Calculated properties

crystal	symmetry	system	method	result	measured
In$_{5}$GaTe$_{2}$Se$_{4}$	P3m1	biaxial ε$_{∥}$ = +3.6%, (0001) plane	PBE+D3(BJ)	energy relative to the unstrained cell 15.38 meV/atom; mean in-plane stress, positive in tension 2.157 GPa	-
PtMn	P4/mmm	-	RPBE	density of states within about 0.4 eV of the Fermi level 0.501 states/eV per atom; largest spin moment on one atom 3.659 μB	ordered moment = 4.3 μB (powder, for Mn, 295 K, neutron diffraction)
Mn$_{2}$V$_{3}$O$_{8}$	P6$_{3}$mc	-	DFT (r2SCAN)	net magnetic moment 1.0 μB/atom	-
B2 FeCo	Pm-3m	-	PW91	density of states within about 0.2 eV of the Fermi level 0.738 states/eV per atom; mean Fermi velocity 3.840 10⁵ m/s; spin polarisation near the Fermi level -56.92 %; largest spin moment on one atom 2.776 μB	ordered moment = 2.9 μB (for Fe)